Computed values

Formula & Space group & Case & experiment & Functional & Remark & Result \\
\hline
cubic TiAl3 & - & - & - & GW (G0W0 from PBE) & - & density of states within about 0.2 eV of the Fermi energy 0.620 states/eV per atom; ⟨vF⟩ 5.253 10⁵ m/s \\
Mg3Au4Ga & P4/mmm & - & - & HSE06 & - & density of states within about 0.2 eV of the Fermi energy 0.259 states/eV per atom \\
LaPtAs & I4_1md & - & - & WC & - & density of states within about 0.2 eV of the Fermi energy 0.494 states/eV per atom \\
Cr4NiGaC2 & P-6m2 & - & - & MN12-L & - & density of states within about 0.2 eV of the Fermi energy 0.860 states/eV per atom \\
Ta2MoSe4Te2 & P-6m2 & - & - & r2SCAN+rVV10 & - & density of states within about 0.2 eV of the Fermi energy 0.648 states/eV per atom \\
Cu3Sb & P6_3/mmc & - & - & optB88-vdW & - & density of states within about 0.2 eV of the Fermi energy 0.248 states/eV per atom \\
TiMoNi4Ag2 & P-4m2 & - & - & r2SCAN+rVV10 & - & density of states within about 0.2 eV of the Fermi energy 0.697 states/eV per atom; spin polarisation near the Fermi level 78.89 %; largest single-site spin moment (m_max) 1.988 Bohr magnetons \\
VFeNi2 & P4/mmm & - & - & PBEsol & doubtful & density of states within about 0.2 eV of the Fermi energy 0.800 states/eV per atom; ⟨vF⟩ 1.844 10⁵ m/s; spin polarisation near the Fermi level -86.67 %; largest single-site spin moment (m_max) 1.456 Bohr magnetons \\
Ti3TaC2N2 & R-3m & - & - & SG4 & - & density of states within about 0.2 eV of the Fermi energy 0.347 states/eV per atom \\
Ta2Si2CGe3 & Cmm2 & - & - & r2SCAN & - & density of states within about 0.2 eV of the Fermi energy 0.533 states/eV per atom \\
fct CoPt & - & - & ordered moment = 1.7 μB (for Co, on a powder) & v2-sregTM & - & density of states within about 0.2 eV of the Fermi energy 0.831 states/eV per atom; ⟨vF⟩ 4.417 10⁵ m/s; spin polarisation near the Fermi level -55.05 %; largest single-site spin moment (m_max) 1.945 Bohr magnetons \\
ordered In1.5Al0.5NAs & Pm & - & - & LDA & - & density of states within about 0.2 eV of the Fermi energy 0.076 states/eV per atom \\
PdAuIn & I4mm & under uniaxial strain of -2.25% in the [001] direction, other dimensions fixed & - & PBEsol & - & density of states within about 0.2 eV of the Fermi energy 0.345 states/eV per atom; ⟨vF⟩ 10.63 10⁵ m/s; elastic strain energy 5.009 meV atom⁻¹; σ_uniaxial (tensile > 0) -4.517 GPa \\
CoNi4 & I4/m & +4.5% shear strain between [110] and [001] & - & PBEsol & - & density of states within about 0.2 eV of the Fermi energy 1.322 states/eV per atom; spin polarisation near the Fermi level -74.77 %; largest single-site spin moment (m_max) 1.707 Bohr magnetons; elastic strain energy 10.45 meV atom⁻¹; tangential stress 7.187 GPa \\
Mn3AlB4 & Pmmm & under biaxial strain of +1% in the (001) plane & - & r2SCAN+rVV10 & - & density of states within about 0.2 eV of the Fermi energy 0.528 states/eV per atom; spin polarisation near the Fermi level -48.20 %; largest single-site spin moment (m_max) 2.548 Bohr magnetons \\
1T-HfTe2 & - & - & - & r2SCAN+D3(BJ) & - & density of states within about 0.2 eV of the Fermi energy 0.161 states/eV per atom; ⟨vF⟩ 3.652 10⁵ m/s \\
Zr3MoC4 & I4/mmm & at the lattice parameters of Ti3MoC4 & - & HISS & - & density of states within about 0.2 eV of the Fermi energy 0.223 states/eV per atom \\
CrPt4NiP & P4/mmm & - & - & r2SCAN+rVV10 & - & density of states within about 0.2 eV of the Fermi energy 0.791 states/eV per atom; spin polarisation near the Fermi level 73.30 %; largest single-site spin moment (m_max) 3.131 Bohr magnetons \\
ordered SbGaS0.5Se2.5 & P-3m1 & under uniaxial strain of +1% in the [11-20] direction, other dimensions fixed & - & HSE06+D3(BJ) & - & density of states within about 0.2 eV of the Fermi energy 0.099 states/eV per atom \\
HfVRuNi & P4mm & - & - & r2SCAN & - & density of states within about 0.2 eV of the Fermi energy 0.990 states/eV per atom; ⟨vF⟩ 2.427 10⁵ m/s \\
CoRh2Se4 & C2/m & - & - & r2SCAN & - & density of states within about 0.2 eV of the Fermi energy 0.387 states/eV per atom; spin polarisation near the Fermi level -1.38 %; largest single-site spin moment (m_max) 1.569 Bohr magnetons \\
Pd2Ni3In2 & C2/m & +3% [100]/[010] shear strain & - & r2SCAN+SOC & - & density of states within about 0.2 eV of the Fermi energy 0.677 states/eV per atom \\
Hg2ZnTe3 & Immm & - & - & r2SCAN+rVV10 & - & density of states within about 0.2 eV of the Fermi energy 0.506 states/eV per atom \\
CdTa2Mo & P4/mmm & - & - & LDA & doubtful & density of states within about 0.2 eV of the Fermi energy 0.370 states/eV per atom; ⟨vF⟩ 3.428 10⁵ m/s \\